Simulation summary

CaC2-type YC2 (under uniaxial strain of -2% in the [110] direction) was studied in DFT-PBEsol, where its density of states within about 0.2 eV of the Fermi level equals 0.246 states/eV per atom, its mean Fermi velocity equals 9.507 10⁵ m/s, its energy relative to the unstrained cell equals 4.704 meV/atom and its uniaxial stress, positive in tension equals -5.048 GPa. KPrS2 (space group R-3m) (+1.6% biaxial strain in the (0001) plane) was studied in vdW-DF2 (remark: doubtful: the cells may be in different spin or electronic states, so their differences needn't come from the stated change), where its density of states within about 0.2 eV of the Fermi level equals 1.109 states/eV per atom and its mean Fermi velocity equals 0.668 10⁵ m/s. Within SCAN, GaBSb2 (space group R3m) (constrained to the InBSb2 lattice) is found to have a density of states within about 0.2 eV of the Fermi level of 0.099 states/eV per atom. Al4AgCoRu3 (space group Fmm2) ((001) in-plane biaxial strain of +3.6%) was studied in SOGGA11 (remark: doubtful: the average over energy may be far from the value at the Fermi level itself, and can even change the other way), where its density of states within about 0.2 eV of the Fermi level equals 0.821 states/eV per atom. Within OFR2, Al5Ni4Ru (space group P4/mmm) (under uniaxial strain of +0.75% in the [001] direction) is found to have a density of states within about 0.2 eV of the Fermi level of 0.458 states/eV per atom. In the lab, PdFe (P4/mmm) shows an ordered moment of 3.01 μB (for Fe, extrapolated from room temperature to 0 K, by neutron diffraction). L10 PdFe was studied in DFT-PBEsol, where its density of states within about 0.2 eV of the Fermi level equals 0.639 states/eV per atom, its mean Fermi velocity equals 4.736 10⁵ m/s, its spin polarisation near the Fermi level equals -57.52 %, its largest spin moment on one atom equals 2.945 μB and its energy relative to the CsCl type structure equals -137.1 meV/atom. Within DFT-r2SCAN, Au4Ag2Cd3 (space group C2/m) is found to have a density of states within about 0.2 eV of the Fermi level of 0.300 states/eV per atom. CoRu3Hf4 (space group Pmmm) (+1% biaxial strain in (001), no Poisson relaxation) was studied in DFT-PBEsol, where its density of states within about 0.2 eV of the Fermi level equals 0.534 states/eV per atom, its spin polarisation near the Fermi level equals 26.18 %, its largest spin moment on one atom equals 0.625 μB, its energy relative to the unstrained cell equals 4.280 meV/atom and its mean in-plane stress, positive in tension equals 4.431 GPa. PdTa2Sb3 (space group P-4m2) was studied in r2SCAN-L, where its density of states within about 0.2 eV of the Fermi level equals 0.683 states/eV per atom. Within optB88-vdW, delta-WN (space group P-6m2) (under uniaxial strain of +4.5% in the [0001] direction) is found to have a density of states within about 0.2 eV of the Fermi level of 0.560 states/eV per atom, a mean Fermi velocity of 6.786 10⁵ m/s, an energy relative to the unstrained cell of 31.11 meV/atom and a uniaxial stress, positive in tension of 22.60 GPa. PbV3C (space group Cmcm) (P = 8 GPa) was studied in DFT (LDA), where its density of states within about 0.2 eV of the Fermi level equals 0.698 states/eV per atom. Measurements on unstrained Mn3Ge (hexagonal, breathing kagome, P63/mmc) find an ordered moment of 2.2 μB (for Mn, 10 K, polarized neutron diffraction). Within DFT-r2SCAN, D019 Mn3Ge (under uniaxial strain of +0.75% in the [0001] direction) is found to have a density of states within about 0.2 eV of the Fermi level of 0.730 states/eV per atom, a largest spin moment on one atom of 3.523 μB, an energy relative to the unstrained cell of 0.549 meV/atom and a uniaxial stress, positive in tension of 1.154 GPa. Within vdW-DF2, Au3Nb (space group Pmmn) is found to have a density of states within about 0.2 eV of the Fermi level of 0.514 states/eV per atom. Within v2-sregTM, Ti2Si (space group I4/mcm) (constrained to the V2Si lattice) is found to have a density of states within about 0.2 eV of the Fermi level of 0.464 states/eV per atom. Within DFT-r2SCAN, NiCoP (space group P4/nmm) ((100) in-plane biaxial strain of +1.5%) (remark: doubtful: the average over energy may be far from the value at the Fermi level itself, and can even change the other way) is found to have a density of states within about 0.2 eV of the Fermi level of 0.176 states/eV per atom. Cu3NiCo (space group Imm2) was studied in DFT (LDA), where its density of states within about 0.2 eV of the Fermi level equals 1.017 states/eV per atom, its spin polarisation near the Fermi level equals -59.99 % and its largest spin moment on one atom equals 1.469 μB. SnPt6Ta (space group P4/mmm) was studied in vdW-DF, where its density of states within about 0.2 eV of the Fermi level equals 0.552 states/eV per atom. Ir4YMg (space group F-43m) was studied in SCAN+rVV10, where its density of states within about 0.2 eV of the Fermi level equals 0.893 states/eV per atom. Within DFT-r2SCAN, In4NPBi2 (space group P3m1) (at 8 GPa) (remark: doubtful) is found to have a density of states within about 0.2 eV of the Fermi level of 0.387 states/eV per atom. Within DFT-r2SCAN, Sn2Rh (space group I4/mcm) is found to have a density of states within about 0.2 eV of the Fermi level of 0.380 states/eV per atom. TiSiGe (space group Fdd2) (+3% uniaxial strain along [100], other dimensions held) was studied in optB88-vdW, where its density of states within about 0.2 eV of the Fermi level equals 0.367 states/eV per atom. Within DFT-PBEsol, LaPdCuZn (space group R3m) is found to have a density of states within about 0.2 eV of the Fermi level of 0.604 states/eV per atom and a mean Fermi velocity of 4.898 10⁵ m/s. Within BLYP, delta′-NbN (+3.38% [0001]/[1-100] shear strain) is found to have a density of states within about 0.2 eV of the Fermi level of 0.223 states/eV per atom, a mean Fermi velocity of 4.096 10⁵ m/s, an energy relative to the unstrained cell of 6.681 meV/atom and a shear stress of 5.691 GPa. In experiments on FeNi3 (Pm-3m), the ordered moment is 3 μB (for Fe, ordered alloy, approximate value, neutron scattering). FeNi3 (space group Pmmm) was studied in r2SCAN+rVV10, where its density of states within about 0.2 eV of the Fermi level equals 0.763 states/eV per atom, its mean Fermi velocity equals 3.607 10⁵ m/s, its spin polarisation near the Fermi level equals -64.41 %, its largest spin moment on one atom equals 3.053 μB and its energy relative to the Pm-3m structure equals 58.15 meV/atom. Bi2Ba (space group Fd-3m) was studied in r2SCAN+SOC, where its density of states within about 0.2 eV of the Fermi level equals 0.622 states/eV per atom. Within AM05, SnTi2P (space group P63/mmc) is found to have a density of states within about 0.2 eV of the Fermi level of 0.784 states/eV per atom. Zr5S4 (space group I4/m) was studied in r2SCAN-L, where its density of states within about 0.2 eV of the Fermi level equals 0.731 states/eV per atom. Within DFT-PBEsol, a two-dimensional crystal of Re2S2SeTe (constrained to the W2S2SeTe lattice) is found to have a density of states within about 0.2 eV of the Fermi level of 0.350 states/eV per atom. Within DFT-HSE06, NiTmGe (space group P63/mmc) is found to have a density of states within about 0.2 eV of the Fermi level of 0.439 states/eV per atom, a spin polarisation near the Fermi level of -1.14 % and a largest spin moment on one atom of 1.992 μB. W2B3 (space group Imm2) ((100) in-plane biaxial strain of +1%) was studied in LAK, where its density of states within about 0.2 eV of the Fermi level equals 0.255 states/eV per atom. Sn2Nb6As (space group P-62m) was studied in r2SCAN+SOC, where its density of states within about 0.2 eV of the Fermi level equals 0.826 states/eV per atom. ordered Mn2Ga0.5Al0.5 (space group Cmmm) was studied in optB88-vdW, where its density of states within about 0.2 eV of the Fermi level equals 1.016 states/eV per atom.